We ran r²SCAN on Zr2Ir4SnSi [Amm2] ((1,1) superlattice) and found that its mean atomic volume is 17 A^3/atom. We ran OFR2 on BaSrFeRuO6 [F-43m] ((1,1) superlattice) (remark: not the ground state) and found that its magnetization M is 0.5 μB/atom. We ran PET-OMat-S (machine-learned potential) on Ag2AlInSe4 [P21] (2 + 2 superlattice) and found that its mean atomic volume is 28 A^3/atom. When Ta5V5Ru2 [Pmmm] (1 + 1 superlattice) is calculated with GGA-PBEsol, the Debye temperature from elastic constants is 337.1 K. When Ag6InSn [Cmme] ((2,2) superlattice) is calculated with PET-OMat-S (machine-learned potential), the formation energy from the elements is 0.0 eV per atom. When VSn [P6/mmm] is calculated with LAK, the DOS near E_F (about ±0.4 eV) is 0.664 states/eV per atom. When SrZnPF [P4/nmm] is calculated with GGA-PBEsol, the mean atomic volume is 18 A^3/atom. In the lab, it shows a volume of 18.31 Å³/atom (diffraction). We ran LDA on Li2AgSb [F-43m] and found that its mean atomic volume is 17 A^3/atom. In the lab, it shows a volume of 17.83 Å³/atom (diffraction). When Ti4PdCu [Cmmm] is calculated with MACE-MPA-0 (machine-learned potential), the isotropic shear modulus μ (Hill approximation) is 53.34 GPa, the VRH Young's modulus is 142.7 GPa, the maximum phonon frequency at Γ (simulation cell) is 309.8 cm-1, the Poisson's ratio ν_H in the Hill approximation is 0.338, the isotropic aggregate V_P is 5.837 km/s and the speed of sound (shear waves, polycrystal) is 2.889 km/s. We ran PET-MAD-S 1.6 (machine-learned potential) on Mo6AlPt [Pm-3] ((1,1) superlattice) and found that its mean atomic volume is 15 A^3/atom. We ran r²SCAN on Nb5V5Pd2 [Pmma] (2 + 2 superlattice) and found that its crystallographic density D_x is 8.261 g cm⁻³, its mean nearest-neighbour (NN) spacing is 2.568 Å, its unit-cell edge length a is 4.492 Å, its lattice parameter b is 9.408 Å, its c-axis lattice parameter is 8.867 Å and its average distance from V to its 8 nearest neighbors is 2.659 Å. When NbAsP [P2/m] ((1,1) superlattice) is calculated with GGA-PBEsol, the formation energy from the elements is -0.7 eV per atom. We ran MS0 on Ti2Co2Ni2GaAl [P-4m2] (remark: doubtful: it includes the strain energy of another functional's geometry) and found that its formation energy from the elements is -0.6 eV per atom. We ran PET-MAD-S 1.6 (machine-learned potential) on chalcopyrite magnesium silicon arsenide and found that its formation energy from the elements is -0.4 eV per atom. When Hg3ZnSeSTe2 [P3m1] ((3,3) superlattice) is calculated with r²SCAN, the mean atomic volume is 30 A^3/atom. When LaCoGe3 [I4mm] is calculated with GGA-PBEsol, the DOS near E_F (about ±0.4 eV) is 0.381 states/eV per atom. We ran r2SCAN+D3(BJ) on SrCaPd2Ga [P2] ((2,2) superlattice) (remark: doubtful: it includes the strain energy of another functional's geometry) and found that its formation energy from the elements is -0.7 eV per atom. We ran GGA-PBEsol on HfPtCo2Ni2 [P-4m2] (4 + 4 superlattice) and found that its crystallographic density D_x is 13.58 g cm⁻³, its mean nearest-neighbour (NN) spacing is 2.481 Å, its unit-cell edge length a is 4.713 Å, its c-axis lattice parameter is 13.41 Å, its average distance from Ni to its 6 nearest neighbors is 2.362 Å and its average distance from Co to its 6 nearest neighbors is 2.360 Å. When W2IrCo [P4/mmm] is calculated with GGA-PBEsol, the calculated band gap E_g is 0.0 eV. We ran r²SCAN on YbNiPtAs2 [Cmme] (1 + 1 superlattice) and found that its mean atomic volume is 18 A^3/atom. We ran GGA-PBEsol on YCd3 [Fm-3m] and found that its DOS near E_F (about ±0.4 eV) is 0.329 states/eV per atom. When MoS2 [R-3m] is calculated with RPA@r2SCAN, the formation energy from the elements is -0.7 eV per atom. Experiment gives MoS2 (P63/mmc) a formation enthalpy of -64.96 kcal/mol. When Cd3MgSe2S2 [R3m] (4 + 4 superlattice) is calculated with GGA-PBEsol, the directional harmonic mean hole mass ⟨1/m_h*⟩⁻¹ is 0.321 m0. We ran WC on LaFePdSb2 [P4/nmm] (remark: doubtful: it includes the strain energy of another functional's geometry) and found that its formation energy from the elements is -0.7 eV per atom.